Calculated properties

- Ge: SCAN a-axis lattice constant 5.669 angstrom; vs observed: a = 5.66 Å